We ran PET-MAD-S 1.6 (machine-learned potential) on monoclinic Al5Sb2PAs2 [No. 8] and found that its cell volume per atom is 24.9 Å3/atom.
When cubic europium monosulfide [No. 225] is calculated with MACE-MPA-0 (machine-learned potential), the cell volume per atom is 25.1 Å3/atom. Experiment gives it a volume of 26.58 Å³/atom (diffraction).
We ran PBE on cubic Na3LiCl4 [No. 221] and found that its cell volume per atom is 21.9 Å3/atom.
We ran MACE-MPA-0+D3(BJ) (machine-learned potential) on monoclinic Cs2H4AsPO8 [No. 6] and found that its cell volume per atom is 15.2 Å3/atom.
We ran PBEsol on monoclinic Al4P3As [No. 8] and found that its cell volume per atom is 21.0 Å3/atom.
We ran PET-MAD-S 1.6 (machine-learned potential) on Li3TlTeSe2 [P4/mmm] and found that its cell volume per atom is 26.7 Å3/atom.
We ran PBEsol on zinc-blende CdTe [F-43m] and found that its cell volume per atom is 34.2 Å3/atom. As measured, it has a volume of 34.01 Å³/atom (diffraction).
We ran PET-MAD-S 1.6 (machine-learned potential) on monoclinic Hf2ZrN2 [No. 10] and found that its cell volume per atom is 14.1 Å3/atom.
We ran MACE-MPA-0 (machine-learned potential) on orthorhombic Ti2TaNbO8 [No. 71] and found that its cell volume per atom is 11.5 Å3/atom.
When cubic titanium(IV) carbide is calculated with SevenNet-0 (machine-learned potential), the cell volume per atom is 10.2 Å3/atom. In the lab, it shows a volume of 10.13 Å³/atom (diffraction).
We ran PBE on orthorhombic SnSiO4 [No. 31] and found that its cell volume per atom is 10.2 Å3/atom.
We ran PBEsol on monoclinic NaLi3Nb4O12 [No. 5] and found that its cell volume per atom is 12.1 Å3/atom.
We ran SevenNet-l3i5 (machine-learned potential) on rhombohedral CoNiSi4 [No. 166] and found that its cell volume per atom is 13.0 Å3/atom.
We ran GFN1-xTB (tight binding) on trigonal SnSi3 [No. 156] and found that its cell volume per atom is 24.4 Å3/atom.
When orthorhombic LiO4Cl [No. 63] is calculated with SevenNet-0 (machine-learned potential), the cell volume per atom is 12.7 Å3/atom. When LiO4Cl (Pnma) is measured, the volume is 12.05 Å³/atom (diffraction).
When CdIn4As4Se [R3m] is calculated with MACE-MPA-0+D3(BJ) (machine-learned potential), the cell volume per atom is 28.8 Å3/atom.
When triclinic HgZnSnSeS3 [No. 1] is calculated with PBEsol, the cell volume per atom is 24.5 Å3/atom.
We ran MEAM (force field) on monoclinic Pt2Ni3 [No. 12] and found that its cell volume per atom is 12.6 Å3/atom.
We ran MACE-MPA-0 (machine-learned potential) on monoclinic FeTeS [No. 14] and found that its cell volume per atom is 16.5 Å3/atom.
When orthorhombic Hg2ZnTe3 [No. 44] is calculated with PBE, the cell volume per atom is 34.2 Å3/atom.
We ran MACE-MPA-0 (machine-learned potential) on tetragonal LaNiBP [No. 129] and found that its cell volume per atom is 16.7 Å3/atom.
When ilmenite zinc tin trioxide is calculated with PBEsol, the cell volume per atom is 11.4 Å3/atom.
We ran PBEsol on monoclinic lanthanum orthotantalate [No. 12] and found that its cell volume per atom is 16.5 Å3/atom. Measurements on LaTaO4 (Cmc21) find a volume of 13.72 Å³/atom (diffraction).
We ran SevenNet-l3i5 (machine-learned potential) on AlN [Fm-3m] and found that its cell volume per atom is 8.4 Å3/atom. In experiments on AlN (P63mc), the volume is 10.43 Å³/atom (diffraction).
We ran MACE-MPA-0 (machine-learned potential) on monoclinic titanium disilicide [No. 11] and found that its cell volume per atom is 14.3 Å3/atom. Experiment gives TiSi2 (Fddd) a volume of 14.14 Å³/atom (diffraction).
We ran LDA on triclinic Mg4Ge2SnSiN8 [No. 1] and found that its cell volume per atom is 11.9 Å3/atom.
When monoclinic Zn3Cd2S3Se2 [No. 8] is calculated with Stillinger-Weber (force field), the cell volume per atom is 23.0 Å3/atom.
We ran PBE on NbP [I41md] and found that its cell volume per atom is 16.0 Å3/atom.
We ran MACE-MPA-0 (machine-learned potential) on orthorhombic In3AlN4 [No. 26] and found that its cell volume per atom is 14.5 Å3/atom.
When cubic K2AgInCl6 [No. 225] is calculated with PET-OMAD-S (machine-learned potential), the cell volume per atom is 27.0 Å3/atom.
When Pd6Te5Se [R32] is calculated with PET-OMat-S (machine-learned potential), the cell volume per atom is 21.5 Å3/atom.
When hexagonal Pt3In2 [No. 194] is calculated with PBEsol, the cell volume per atom is 18.4 Å3/atom.